We ran AM05 on BiAuTe$_4$ (space group P2/m, no. 10) and found that its calculated band gap is 0.00 eV. We ran HSE06@PBE on an ultrathin sheet of Ge$_4$SSe$_3$ (space group Pmc2$_1$, no. 26) (N = 2 layers) and found that its calculated band gap is 1.59 eV. As measured, GeS0.25Se0.75 (alloy, Pnma) has a band gap of 1.27 eV (nanostructure, diffuse reflectance). We ran HSE06@PBE on the Ga$_2$CS(11-20) surface (space group R3m, no. 160) (7.0 Å thick layer) and found that its calculated band gap is 1.76 eV. We ran PBE0@PBE on the LaSi$_2$TaO$_8$(100) surface (space group I-4m2, no. 119) (10.3 Å thick layer) and found that its calculated band gap is 5.70 eV. We ran WC+SOC on zincblende gallium monoarsenide and found that its calculated band gap is 0.00 eV. In the lab, GaAs (F-43m) shows a band gap of 1.43 eV (bulk). When the (100) surface of InGa2As3 (space group Imm2) (8.2 Å film) is calculated with r²SCAN+D3(BJ)-ATM, the calculated band gap is 1.34 eV. We ran HSE03 on a sheet of Hf2TiS6 (space group C2/m) (2 layers) and found that its calculated band gap is 1.11 eV. When Pb$_5$Sn$_2$GeTe$_2$Se$_6$ (space group Cm, no. 8) is calculated with rVV10, the calculated band gap is 0.70 eV. We ran SCAN on monoclinic lithium zirconium oxide (space group C2/c, no. 15) and found that its calculated band gap is 4.52 eV. In experiments on it, the smallest direct gap is 5.5 eV (powder, UV-vis diffuse reflectance). We ran HSE06@PBE on the wurtzite aluminium antimonide(11-20) surface (10.9 Å thick layer) and found that its calculated band gap is 1.69 eV. When bulk AlSb (F-43m) is measured, the band gap is 1.62 eV (300 K). When the zincblende boron monophosphide(110) surface (16.0 Å thick layer) is calculated with r²SCAN+D3(BJ), the calculated band gap is 0.61 eV. As measured, bulk BP (F-43m) has a band gap of 2.1 eV (indirect). We ran PBE+D3(BJ) on BiNaAsBr (space group R3m, no. 160) and found that its calculated band gap is 0.84 eV. We ran HSE on titanium(IV) oxide (space group P6$_2$22, no. 180) and found that its calculated band gap is 4.94 eV. In experiments on TiO2 (phase not stated), the band gap is 3.1 eV (298 K). We ran DFT-LDA on an ultrathin sheet of 2H-vanadium(IV) telluride (N = 4 layers) and found that its calculated band gap is 0.00 eV. We ran r²SCAN on Zr$_2$Hf$_2$CN$_3$ (space group Cmmm, no. 65) and found that its calculated band gap is 0.00 eV. When an ultrathin sheet of SnGeS$_2$Se$_2$ (space group Pm, no. 6) (N = 2 layers) is calculated with HSE06@PBE, the calculated band gap is 0.87 eV.